First-principles data

Crystal, Symmetry, Method, Remark, Result, experiment
La3O10Pd4Y, Pm, PBEsol, doubtful, directionally averaged hole effective mass (harmonic mean) 2.559 m₀, -
BNbO4, F-43m, r2SCAN, doubtful, directionally averaged hole effective mass (harmonic mean) 2.094 m₀, -
Hg2MgTe5Zn2, Imm2, TM, -, directionally averaged hole effective mass (harmonic mean) 0.171 m₀, -
BeHgMg2S3Te3Zn2, P1, r2SCAN+D4, -, directionally averaged hole effective mass (harmonic mean) 0.415 m₀, -
Cl6HfHg, R-3, LDA, -, directionally averaged hole effective mass (harmonic mean) 2.183 m₀, -
As3MgO6Rb, R3, r2SCAN, -, directionally averaged hole effective mass (harmonic mean) 1.964 m₀, -
Ca2MoSeO8, I-4, TASK, doubtful, directionally averaged hole effective mass (harmonic mean) 5.061 m₀, -
BaGeSr, F-43m, MS-PBEl, doubtful, directionally averaged hole effective mass (harmonic mean) 0.665 m₀, -
BaBr2O2SrZn, Cm, MS-PBEl, -, directionally averaged hole effective mass (harmonic mean) 2.259 m₀, -
LiPbPdY, F-43m, PBEsol, -, directionally averaged hole effective mass (harmonic mean) 0.232 m₀; G_VRH 44.22 GPa; Hill-averaged Young's modulus 112.8 GPa; c11 120.5 GPa; c12 65.56 GPa, -
BaTiN2, P4/nmm, LDA, doubtful, directionally averaged hole effective mass (harmonic mean) 0.691 m₀, -
CdSSe5Zn5, Pm, r2SCAN+D4, -, directionally averaged hole effective mass (harmonic mean) 0.325 m₀, -
ordered MgSe0.5Te0.5, P4/mmm, MS2, -, directionally averaged hole effective mass (harmonic mean) 0.378 m₀, -
CaO2Zn, Cmcm, optB88-vdW, -, directionally averaged hole effective mass (harmonic mean) 1.067 m₀, -
C2CsPtRb, P3m1, PBEsol, doubtful, directionally averaged hole effective mass (harmonic mean) 0.345 m₀, -
Ba2BiNbO6, C2/m, r2SCAN+D3(BJ), doubtful, directionally averaged hole effective mass (harmonic mean) 0.388 m₀, -
B2NP, P-4m2, rSCAN, -, directionally averaged hole effective mass (harmonic mean) 0.279 m₀, -
CsMg4P3, P4/mmm, rSCAN, -, directionally averaged hole effective mass (harmonic mean) 1.175 m₀, -
MgGe3O4, I4mm, rVV10, doubtful, directionally averaged hole effective mass (harmonic mean) 2.085 m₀, -
CuAlO2, Pna21, r2SCAN, doubtful, directionally averaged hole effective mass (harmonic mean) 5.990 m₀, "CuAlO2 (delafossite 3R, R-3m): hole mass = 0.6 m_e (single crystal, in the basal plane, 300 K, ARPES)"
RbSe3SiTl, P1, LDA, -, directionally averaged hole effective mass (harmonic mean) 1.323 m₀, -
Mg3PbSeTe3, P3m1, AK13, -, directionally averaged hole effective mass (harmonic mean) 1.293 m₀, -
MgPb3SnTe5, R3m, rev-vdW-DF2, -, directionally averaged hole effective mass (harmonic mean) 0.118 m₀, -
Cd2Mg4SeTe5, P1, revTPSS, -, directionally averaged hole effective mass (harmonic mean) 0.379 m₀, -